Compound & Space group & System & Theory & Remark & Result & experiment \\
\hline
zirconium hafnium nitride ZrHfN₂ & No. 123 & (110)-oriented surface, 4.5 Å film & PET-OMat-S (machine-learned potential) & - & E_surf 1.22 J m-2 & - \\
WSeTe & P63mc & sheet, 2 layers & DFT (LDA) & doubtful & CBM depth below vacuum 3.29 eV & - \\
Mo₂SSe₃ & No. 156 & point defect V(Mo)⁰ (next to 3 S and 3 Se), 24-atom cell & optB86b-vdW & - & theoretical HOMO-LUMO gap 0.000 eV & - \\
rock-salt ZrN & Fm-3m & (001) surface, 13.8 Å film & SevenNet-l3i5 (machine-learned potential) & - & E_surf 1.19 J m-2 & - \\
silver tantalate & No. 167 & point defect V(Ag)⁰, 40-atom cell & DFT-PBEsol & - & average outward displacement of the defect's nearest neighbors 0.048 Å; maximum host-atom displacement 0.048 Å & - \\
ferroelectric LiNbO3 & R3c & (11-20) surface, 10.3 Å film & DFT-PBE & - & CBM depth below vacuum 3.99 eV & LiNbO3 (R3c): electron affinity 1.5 eV \\
titanium monosilicide & - & (100)-oriented slab, about 7 Å thick & optB86b-vdW & - & work function Φ 4.06 eV & - \\
In₃NP₂ & No. 156 & (11-20)-oriented surface, 3.9 Å film & DFT (LDA) & doubtful: it includes the strain energy of another functional's geometry & E_surf 0.56 J m-2 & - \\
intermetallic HfCo₂ & No. 227 & point defect Ni(Co), 1 in 16 & DFT (r2SCAN) & doubtful: it includes the strain energy of another functional's geometry & substitution energy -0.12 eV & - \\
AlBN₂ & No. 156 & - & PBE0@PBE & - & theoretical smallest direct gap 6.813 eV & - \\
cobalt antimony sulfide & No. 198 & (001)-oriented surface, 8.6 Å film & PET-OMat-S (machine-learned potential) & - & E_surf 0.77 J m-2 & - \\
gallium aluminum oxide Ga₃AlO₆ & No. 8 & - & HSE06@PBE & - & theoretical largest E_g near the Fermi energy 4.502 eV; theoretical HOMO-LUMO gap 4.502 eV & Al0.5Ga1.5O3 (alloy, monoclinic beta, C2/m): band gap 5.15 eV (film, XPS energy loss onset) \\